Calculated properties

When Pr4O3I4 in #25 is calculated with r2SCAN+rVV10, the average volume per atom is 27.8 A^3/atom.
We ran r2SCAN+rVV10 on Rb5TlCl6 in #12 and found that its average volume per atom is 34.5 A^3/atom.
When Zr3VSe8 in #12 is calculated with r2SCAN+rVV10, the average volume per atom is 25.1 A^3/atom.
When La3CuAg2 in Cmmm is calculated with r²SCAN, the average volume per atom is 26.5 A^3/atom.
When Cd4Te3O11(TeO3) in P-1 is calculated with r²SCAN, the average volume per atom is 13.6 A^3/atom. Measurements on it find a volume of 13.46 Å³/atom (diffraction).
When V(PO4)(OH) in #2 is calculated with r2SCAN+U, the average volume per atom is 10.6 A^3/atom.
When Fr2LiGdCl6 in #225 is calculated with r2SCAN+rVV10, the average volume per atom is 29.0 A^3/atom.
When Mn2Ru3Al in Cmmm is calculated with r²SCAN, the average volume per atom is 13.3 A^3/atom.